HSE06@PBE gives monoclinic AlTaN2O (space group C2/m) ((001) in-plane biaxial strain of +2.4%) a theoretical band gap of 2.60 eV.
HSE06@PBE gives Zr2GeSiO8 (space group R3m) (at 3 GPa) a theoretical band gap of 6.32 eV.
DFT (PBEsol) predicts that W3SeO12 (space group P4mm) (at 4 GPa) (remark: doubtful) has a theoretical band gap of 0.00 eV.
PBE+D3(BJ) predicts that monoclinic titanium chloride (TiCl4) (space group P2/c) (at the lattice parameters of HfCl4) has a theoretical band gap of 2.39 eV.
HSE06@PBE gives orthorhombic SbSI (space group Pnma) ((001) in-plane biaxial strain of +2%) a theoretical band gap of 2.17 eV. When unstrained SbSI (paraelectric, Pnma) is measured, the optical gap is 1.95 eV (300 K, optical absorption edge).
DFT (PBEsol) predicts that monoclinic magnesium zinc oxide (Mg3Zn5O8) (space group Cm) ((100) in-plane biaxial strain of -2.25%) has a theoretical band gap of 1.44 eV.
r2SCANh gives tetragonal HfGeO4 (space group P-421m) a theoretical band gap of 4.16 eV.
DFT (PBEsol) predicts that tetragonal ZrPCl (space group P-4m2) (pressure: 1 GPa) has a theoretical band gap of 0.39 eV.
DFT (r2SCAN) gives orthorhombic GeSi3O8 (space group Immm) ((001) in-plane biaxial strain of +0.75%) a theoretical band gap of 4.49 eV.
GW (G0W0@PBE) predicts that orthorhombic GeSe ((100) in-plane biaxial strain of -1.6%) has a theoretical band gap of 0.49 eV. In experiments on unstrained GeSe (Pnma), the band gap is 1.0 eV (single crystal, optical absorption).
GLLB-SC gives trigonal cadmium zinc selenide (CdZnSe2) (space group P3m1) a theoretical band gap of 1.61 eV. When CdZnSe2 (alloy, F-43m) is measured, the band gap is 2.1 eV (experimental value quoted from Adachi's 2009 compilation).
hybrid DFT (HSE06) predicts that a two-dimensional crystal of indium selenide (InSe) has a theoretical band gap of 2.57 eV.
DFT (PBE) gives tetragonal AsNbO4 (space group P-4m2) (at the lattice parameters of SbNbO4) a theoretical band gap of 0.00 eV.
DFT (r2SCAN) gives tetragonal SnSiGe2 (space group I-42d) (+3% equibiaxial strain in (001), other strain components zero) a theoretical band gap of 0.20 eV.
DFT (PBEsol) predicts that monoclinic SnHfSi2O8 (space group Pm) has a theoretical band gap of 2.30 eV.
PBE0+D3(BJ)-ATM gives tetragonal scandium tantalum vanadium oxide (Sc2TaVO8) (space group I-4) ((001) in-plane biaxial strain of +3%) a theoretical band gap of 4.75 eV.
r2SCAN+D4 gives trigonal InGa3TeSe3 (space group P3m1) (uniaxial strain ∥ [11-20]: +1%) a theoretical band gap of 0.22 eV.
DFT (LDA) predicts that orthorhombic Al4P3As (space group Amm2) ((001) in-plane biaxial strain of +1%) has a theoretical band gap of 1.28 eV.
LDA (VWN) gives NaBaZrBiO6 (space group F-43m) a theoretical band gap of 1.58 eV.
DFT (PBE) gives Ga4As3Bi (space group P-4m2) a theoretical band gap of 0.00 eV.
rev-vdW-DF2 gives In3Al2As2Sb3 (space group Imm2) (+4.5% shear strain between [010] and [100]) a theoretical band gap of 0.00 eV.
DFT (PBE) gives ZrNbMn (space group Imma) (+1.6% uniaxial strain along [001], other dimensions held) a theoretical band gap of 0.00 eV.
r2SCAN+rVV10 predicts that trigonal ZrSnS3Se (space group P3m1) has a theoretical band gap of 0.82 eV.
optB86b-vdW predicts that tetragonal intermetallic Hf2Ag (space group I4/mmm) has a theoretical band gap of 0.00 eV.